DFT results

| Crystal | Space group | System | observed | Method | Remark | Result |
|---|---|---|---|---|---|---|
| YSc5N6 | C2/m | - | - | DFT-r2SCAN | - | percent a-axis strain at 1% volumetric strain 0.33; percent change in lattice parameter b per 1% change in volume 0.34; percent change in lattice parameter c per 1% change in volume 0.33 |
| monoclinic CuNi₂(PO₄)₂ | P2₁/c | - | - | r2SCAN+U and HSE06 | - | strongest IR peak position 963 1/cm; intensity of the strongest IR band 1780 km/mol; total infrared absorption intensity 8125 km/mol; maximum polar LO phonon wavenumber 1165 1/cm |
| hexagonal BaSr₂Y₆O₁₂ | P6̄ | for T = 300 K | - | DFT-r2SCAN | - | 50% quantile of the κL-weighted phonon frequency distribution 68 1/cm; 90% quantile of the κL-weighted phonon frequency distribution 207 1/cm |
| tetragonal AgCd₂AlTe₄ | I4̄2m | - | - | HSE06 + spin-orbit coupling | - | intrinsic carrier concentration at 900 K 8.6e+14 cm⁻³ |
| trigonal SnGeTe₃ | P3̄1m | for T = 300 K | - | r2SCAN+rVV10 | - | 100 × F_cubic/F_harmonic at classical thermal displacements 21; percentage contribution of four-phonon processes to the scattering of heat-carrying phonons 7; percentage contribution of tunneling to thermal conductivity 6 |
| perovskite YTiO3 | Pnma | - | saturation moment per atom 0.168 μB (orthorhombic GdFeO3-type perovskite, single crystal, 5 K, SQUID magnetometry) | r2SCAN+U | - | saturation magnetization 0.20 T |
| LiTaO3 | P-1 | at 300 K | - | DFT-r2SCAN | - | 50% quantile of the κL-weighted phonon frequency distribution 56 1/cm; 90% quantile of the κL-weighted phonon frequency distribution 153 1/cm |
| K5CuAs2 | P63/mmc | - | - | r2SCAN and r2SCAN+rVV10 | has imaginary modes | maximum polar LO phonon wavenumber 287 1/cm |
| monoclinic FeCr₂SeS₃ | Cm | - | - | r2SCAN+U and HSE06 | - | C46 -1.5 GPa |
| chalcopyrite copper aluminum ditelluride | - | holes | - | HSE06 + spin-orbit coupling | - | Seebeck coefficient (1e+18 cm⁻³ doping, 300 K) 448 uV/K; Seebeck coefficient (1e+19 cm⁻³ doping, 300 K) 259 uV/K; Seebeck coefficient (1e+20 cm⁻³ doping, 300 K) 103 uV/K; Seebeck coefficient (1e+21 cm⁻³ doping, 300 K) 34 uV/K |
| monoclinic ordered Sc₂Se₂.₅S₀.₅ | C2/m | for T = 300 K | - | DFT-r2SCAN | - | median group speed of heat-carrying modes in the direction of poorest heat conduction 1.5 km/s; median τ of heat-carrying phonons along the direction of lowest κ 23 ps |
| tetragonal Ag₃CuIn₄Te₈ | P4̄ | - | - | r2SCAN+rVV10 | - | average on-site harmonic force constant for silver 54 N/m; average on-site harmonic force constant for copper 58 N/m; average on-site harmonic force constant for indium 112 N/m; average on-site harmonic force constant for tellurium 111 N/m |